## tetragonal NbP (#109), -3% (110) biaxial strain
AM05 results
volume: 14.8 Å³ per atom

## monoclinic Al$_3$GaIn$_2$N$_6$ (#8)
HSE06@PBE results
theoretical band gap: 2.83 eV

## tetragonal CHfNTi (#123), +2% biaxial strain parallel to (001), zero out-of-plane strain
PET-OMat-S (machine-learned potential) results
energy relative to the unstrained cell: 15.32 meV/atom
mean in-plane stress, positive in tension: 10.48 GPa

## hexagonal C$_2$MoTa (#187), at a pressure of 3 GPa
PBEsol+SOC results
theoretical band gap: 0.00 eV

## monoclinic HfO$_2$ (#14)
PET-MAD-S 1.6+D3(BJ) (machine-learned potential) results
volume: 11.5 Å³ per atom
measured: volume 11.53 Å³/atom (diffraction)

## trigonal CdMgO$_3$Zn (#156)
r²SCAN results
lowest optical phonon at the zone centre (negative if imaginary): 29.58 cm⁻¹

## CrMnBi2 (P-3m1)
GGA-PBE results
volume: 23.6 Å³ per atom

## monoclinic ordered W$_{0.5}$Mo$_{0.5}$Si$_2$ (#3), +0.8% (010) biaxial strain
GGA-PBEsol results
lattice constant a: 6.640 Å
lattice constant b: 4.560 Å
lattice constant c: 7.991 Å
density: 8.074 g/cm³
mean distance to the nearest neighbour: 2.572 Å
shortest distance from Si to its first shell of neighbours: 2.565 Å

## tetragonal CaNi$_2$P$_2$ (#139), +3.6% uniaxial strain parallel to [001]
GGA-PBEsol results
density of states within about 0.2 eV of the Fermi level: 0.470 states/eV per atom
energy relative to the unstrained cell: 9.905 meV/atom
uniaxial stress, positive in tension: 5.921 GPa

## CuZr (Pm-3m), -2% biaxial strain in the (111) plane
LDA+SOC results
mean Fermi velocity: 3.081 10⁵ m/s

## KLaTi2O6 (P4/mmm)
GGA-PBE results
remark: doubtful: it includes the strain energy of another functional's geometry
energy of formation: -3.00 eV per atom

## orthorhombic F$_3$LiZn (#62)
r²SCAN results
energy of formation: -2.82 eV per atom

## orthorhombic EuH$_2$ (#62), -0.75% (001) biaxial strain
GGA-PBEsol results
volume: 12.3 Å³ per atom
measured: unstrained EuH2 (Pnma): volume 14.20 Å³/atom (diffraction)

## GeSi3 (Cm)
HSE06@PBE results
theoretical band gap: 1.11 eV

## Y2Sc2AlIn3N8 (P2), -0.75% uniaxial strain along [001]
B3LYP results
theoretical smallest direct gap: 2.517 eV

## trigonal AlBN$_2$ (#156), at a pressure of 8 GPa
AM05 results
static permittivity: 9.8